GeO₂ (space group No. 194)
functional: r²SCAN
theoretical E_g^dir: 3.571 eV
measured: GeO2 (rutile, P42/mnm): band gap 4.68 eV

KAgCl₂ (space group No. 164)
functional: HSE06@PBE
theoretical E_g^dir: 4.244 eV

Sr₂TiSnO₆ (space group No. 123)
functional: r²SCAN
theoretical E_g^dir: 2.804 eV

2H-SiC (space group No. 186), starting from the wurtzite structure
functional: r²SCAN
theoretical E_g^dir: 4.445 eV
measured: SiC (cubic, F-43m): smallest direct gap 6.0 eV (300 K)

Ga2PSb (space group P-4m2), +0.5% biaxial strain in the (001) plane
functional: GGA-PBEsol
remark: doubtful: the gap is so narrow that the bands may be crossed or inverted
theoretical E_g^dir: 0.085 eV

Na2FeO3 (space group Cmc21), -0.5% biaxial strain in the (001) plane
functional: revTPSS
theoretical E_g^dir: 0.576 eV

cubic BAs (space group F-43m), -2.4% biaxial strain in the (001) plane, other dimensions held
functional: GGA-PBE
theoretical E_g^dir: 3.199 eV
measured: unstrained BAs (zinc blende, F-43m): smallest direct gap 4.12 eV (300 K, spectroscopic ellipsometry)

Ba2HfZrO6 (space group P4/mmm), -2.4% biaxial strain in the (110) plane
functional: HSE06@PBE
theoretical E_g^dir: 5.203 eV

ordered Sn₀.₅Ge₀.₅S (space group No. 31), [001]–[100] shear strain: +5.4%
functional: DFT-LDA
theoretical E_g^dir: 1.063 eV

Ga3Al2Sb5 (space group R3m), at 1.5 GPa
functional: GGA-PBE
theoretical E_g^dir: 0.244 eV
measured: Al0.4Ga0.6Sb (alloy, F-43m): band gap 1.16 eV (300 K, cast ingot, p-type 8.6e17 to 2.8e18 cm-3, optical)

SnGe3Si2N8 (space group Pm)
functional: WC
theoretical E_g^dir: 2.200 eV

SnS₂ (space group No. 227), uniaxial [110] strain of -1%
functional: r²SCAN
theoretical E_g^dir: 1.545 eV
measured: unstrained SnS2 (P-3m1): smallest direct gap 2.88 eV (optical measurement)

CaTiO2S (space group P4/mmm)
functional: HSE
theoretical E_g^dir: 2.298 eV

LaSO (space group No. 64), uniaxial [100] strain of -0.75%
functional: GGA-PBE
theoretical E_g^dir: 1.993 eV

ZnGaPS (space group R3m), -1.5% biaxial strain in the (0001) plane, other dimensions held
functional: WC
theoretical E_g^dir: 1.989 eV

ordered Ga₀.₅Al₀.₅Sb (space group No. 160), at p = 3 GPa
functional: PBE0@PBE
theoretical E_g^dir: 1.744 eV

Sr₂SnO₄ (space group No. 139), with the lattice vectors of Sr₂TiO₄
functional: GLLB-SC
theoretical E_g^dir: 6.988 eV
measured: unstrained Sr2SnO4 (Cmce): optical gap 4.6 eV (roughly, at an unstated temperature, by optical absorption)

RbO₄Cl (space group No. 216), +2.4% biaxial (001) strain at constant perpendicular cell length
functional: mBJ
theoretical E_g^dir: 8.995 eV

ilmenite-type MgSnO3 (space group R-3)
functional: r²SCANh
theoretical E_g^dir: 4.220 eV

In2PAs (space group P3m1)
functional: r²SCAN
theoretical E_g^dir: 0.329 eV

wurtzite GaN (space group P63mc), +3% biaxial strain in the (11-20) plane, other dimensions held
functional: HSE06@PBE
theoretical E_g^dir: 2.570 eV
measured: unstrained GaN (2H, P63mc): band gap 3.44 eV (direct)

SrPbHf₂O₆ (space group No. 38), uniaxial [010] strain of -1.6%
functional: HSE06@PBE
theoretical E_g^dir: 4.666 eV

marcasite FeTe2 (space group Pnnm), -2% uniaxial strain along [010]
functional: r²SCAN
theoretical E_g^dir: 0.839 eV

β-MoSi₂, uniaxial [1-100] strain of +0.8%
functional: TPSS
remark: doubtful: the gap is so narrow that the bands may be crossed or inverted
theoretical E_g^dir: 0.537 eV